Calculated properties

Compound	Symmetry	System	Theory	Remark	Result	experiment
NiAs-type FeTe	-	-	r2SCAN	-	net magnetization 1.2 μ_B/atom	-
WMoN2	P-3m1	(0001) biaxial strain, ε = +0.8%	PET-OMat-S (machine-learned potential)	-	atomic volume 10 Å³/atom	-
SnSiGeAs4	P2	(001) biaxial strain, ε = -1%	PBE	-	a-axis lattice constant 5.386 Å; unit cell dimension b 11.22 Å; length of lattice vector c 5.722 Å; calculated density 4.984 g/cm³; ⟨dNN⟩ 2.471 Å; minimum first-shell distance around Ge 2.492 Å	-
InGaAlN3	Cm	-	PBEsol	-	effective mass of electrons 0.16 mₑ	-
Ba3Fe2O5Te	P4/mmm	-	PBEsol	-	a-axis lattice constant 3.981 Å; length of lattice vector c 12.16 Å; calculated density 6.304 g/cm³; ⟨dNN⟩ 2.313 Å	-
Bi-IV	-	[010]–[100] shear strain: +1.8%	PBE	-	strain-induced change in total energy 0.561 meV atom⁻¹; shearing stress 0.270 GPa	-
HgPBr	Cm	-	PBE+D3(BJ)	-	atomic volume 29 Å³/atom	-
CuZn	R-3m	+2.25% (0001) biaxial strain, out-of-plane dimension fixed	PBE	doubtful	strain-induced change in total energy 10.37 meV atom⁻¹	-
GaAl3O6	Cm	-	SevenNet-l3i5 (machine-learned potential)	-	heat of formation -2.7 eV/atom	-
γ-TiAl	P4/mmm	-	vdW-DF-cx	-	electronic DOS in a window of about ±0.2 eV centered on the Fermi energy 0.901 states/eV per atom; average Fermi velocity 3.700 10⁵ m/s; polarization-averaged intraband plasma energy 4.890 eV; basal-plane Drude plasma energy ħω_p 5.067 eV; c-axis Drude plasma frequency 4.517 eV; product of resistivity and electron mean free path, averaged over directions 8.811 10⁻¹⁶ Ω m²	-
MnFeNi	P3m1	-	MEAM (force field)	-	G_VRH 55.25 GPa; Hill-averaged Young's modulus 149.1 GPa; second-order elastic constant C11 261.6 GPa; second-order elastic constant C12 126.5 GPa; second-order elastic constant C13 109.5 GPa; second-order elastic constant C33 264.1 GPa	MnFeNi (alloy, Fm-3m): shear modulus 76.1 GPa (293 K)
Na2Zn2O3	P4_32_12	(100) biaxial strain, ε = +2%	PET-OMat-S+D3(BJ) (machine-learned potential)	-	atomic volume 13 Å³/atom	unstrained Na2Zn2O3 (P21/c): volume 12.91 Å³/atom (diffraction)
Y2ZrO5	Pnma	+1% uniaxial strain along [001]	PBEsol	-	longest O–neighbour distance in the first coordination sphere 2.365 Å; avg. transverse strain εT -0.264 %	-
In2SeS	P-6m2	-	r2SCAN+D4	-	heat of formation -0.7 eV/atom	-
NiPdOSe	Cm	-	LDA	-	atomic volume 13 Å³/atom	-
W4VN5	I4/m	-	PBEsol	-	net magnetization 0.2 μ_B/atom	-